Simulation summary

crystal, space group, system, functional, volume [Å³/atom], experiment
Os3 V2, "I4/mmm, no. 139", -, PET-OMat-S (machine-learned potential), 14.1, -
Au2 Zr1, "I4/mmm, no. 139", -, BLYP, 20.3, -
Ga5 Lu1 Zn1, "P4/mmm, no. 123", -, SevenNet-0 (machine-learned potential), 19.0, -
ordered Ba₀.₂Sr₀.₈O, "C2/m, no. 12", -, r2SCAN, 18.0, -
CoAuAg2, R3m, -, EAM (force field), 15.6, -
Ag1 Ga1 Se4 Zn2, "I4̄2m, no. 121", -1.2% [110] uniaxial strain, r2SCAN+D4, 23.4, -
Pd, -, +1.2% [110] uniaxial strain, rSCAN, 15.0, unstrained Pd (Fm-3m): volume = 14.71 Å³/atom (diffraction)
Cd1 S2 Sn1, "P3m1, no. 156", -, r2SCAN, 25.9, -
PtCl3I, C2/m, -2.4% biaxial strain in the (001) plane, PET-MAD-S 1.6+D3(BJ) (machine-learned potential), 24.4, -
As1 Ga1 In3 P3, "Amm2, no. 38", +1% (001) biaxial strain, r2SCAN, 25.2, -
ordered Zr₀.₅Hf₀.₅Zn₂, "F4̄3m, no. 216", -, HSE06, 16.8, -
S2 Sc2 Se1, "Immm, no. 71", -, r2SCAN, 22.9, -